Calculated properties

| crystal | space group | observed | functional | longitudinal sound speed [km/s] | transverse sound velocity [km/s] | Debye temperature (Θ_D) [K] |
|---|---|---|---|---|---|---|
| A15 V3Ir | - | Debye temperature 445 K (A15) | r²SCAN+D3 | 6.46 | 3.59 | 501 |
| chlorargyrite (AgCl) | - | longitudinal speed of sound 3.132 km/s (rock salt, 293 K, Hill average of single-crystal constants, ultrasonic pulse), transverse speed of sound 1.206 km/s (rock salt, 300 K, Hill average of single-crystal constants, ultrasonic pulse), Debye temperature 161 K (single crystal, from elastic constants) | BLYP | 2.94 | 1.10 | 128 |
| YCo3B2 | P6/mmm | Debye temperature 573 K (calorimetric, specific heat) | DFT-PBE | 7.16 | 4.13 | 615 |
| full-Heusler LiPd2Ge | - | Debye temperature 244 K (from the heat capacity's T³ term, on a polycrystal) | optB88-vdW | 4.28 | 1.78 | 232 |
| B33 ZrNi | Cmcm | Debye temperature 270 K (CrB type) | DFT-PBEsol | 5.13 | 2.23 | 290 |
| α-NbO2 | I41/a | longitudinal speed of sound 7.832 km/s (tetragonal, 296 K, Hill average from single-crystal constants, ultrasonic pulse), transverse speed of sound 4.069 km/s (tetragonal, 298 K, Hill average from single-crystal constants, ultrasonic pulse), Debye temperature 597 K (from elastic constants, from low-temperature ultrasonic elastic constants) | PBE+D3 | 7.52 | 3.75 | 548 |
| antiperovskite MgNi3C | - | Debye temperature 287 K (cubic antiperovskite, ceramic, calorimetric, specific heat at 8 T) | vdW-DF-cx | 6.39 | 3.00 | 441 |
| rock-salt YS | - | longitudinal speed of sound 5.79 km/s (from the elastic constants, on a single crystal), transverse speed of sound 3181 m/s (NaCl type, polycrystal), Debye temperature 387 K (NaCl structure, from elastic constants, from measured elastic constants) | BLYP | 5.48 | 2.91 | 328 |